DFT results

Compound  Space group  Theory  Remark  Calculated band gap [eV]  expt.
ZnBeTe2  I-42d  HSE06  -  2.81  -
FeGaAlSe4  P222  HSE06  -  2.41  -
InAl2Sb3  Cmc2_1  DD-r2SCANH with spin-orbit coupling  -  1.18  -
silver aluminium sulfide  Pna2_1  HSE06  -  3.31  AgAlS2 (I-42d): band gap 3.13 eV (single crystal, room-temperature gap)
K2NaSc9In6Se18  Cmcm  HSE06  -  1.08  -
Bi7AlSi8O28  P1  B3LYP  -  4.82  -
MgAl2ZrN4  R-3m  r2SCAN  -  2.05  -
kesterite-type CuZn2InS4  -  HSE06  -  2.02  -
SbO(AsO4)  P2_12_12_1  HSE06  -  4.07  -
α-silver gallium oxide  -  HSE06  -  2.05  band gap 2.38 eV (α, delafossite)
Ca4MgTe3Se2  Immm  G0W0 with spin-orbit coupling  -  3.06  -
silicon dioxide  I4/m  r2SCAN  -  6.31  SiO2 (α-quartz, P3121): band gap 8.9 eV
CaZr4O9  C2/m  HSE06  -  3.46  -
Tm3Bi13O24  R3  r2SCAN  4f levels left out  2.79  -
Mg10(CN2)9Br2  P-3m1  HSE06  -  3.41  -
SiS2F12  R-3  r2SCAN+rVV10  -  5.74  -